r2SCAN gives LaPt₃Al₆ [P2₁/m] a calculated bandgap of 0.00 eV. r2SCAN gives Ti₂Ni₉Cu [P4/mmm] a calculated bandgap of 0.00 eV. GW (G0W0 from r²SCAN) gives β-NiB₄O₇ a calculated bandgap of 5.38 eV. HSE06 predicts that Hg2SeS [P-4m2] has a calculated bandgap of 0.00 eV. HSE06 predicts that RbNiCoCl6 [P312] has a calculated bandgap of 3.25 eV. r2SCAN gives PdGe₁₃Si₁₇P [P1] a calculated bandgap of 0.00 eV. r²SCAN+rVV10 gives C₂₀H₂₂AuF₆N₂O₆Sb [P-1] a calculated bandgap of 3.11 eV. HSE06 predicts that Rb₆CaI₈ [R-3] has a calculated bandgap of 4.74 eV. HSE06 gives Na₃Ti₂VO₆ [P-1] a calculated bandgap of 1.79 eV. HSE06 predicts that TlFeBr₄ [Pnna] has a calculated bandgap of 2.65 eV. HSE06 predicts that serpentine Ni₃Ge₂O₅(OH)₄ [P31m] has a calculated bandgap of 3.15 eV. GW (G0W0 from r²SCAN) predicts that NaSrAs [P-62m] has a calculated bandgap of 2.00 eV. HSE06 predicts that K3Tl2GaBr6 [C2/m] has a calculated bandgap of 3.94 eV. r2SCAN gives 9R lithium a calculated bandgap of 0.00 eV. In experiments on it, the band gap is 0 eV (a metal, no gap). HSE06 gives CuCoPtS₄ [Imma] a calculated bandgap of 1.12 eV. HSE06 predicts that Ba₃Bi₂O₇ [I4/mmm] has a calculated bandgap of 0.00 eV.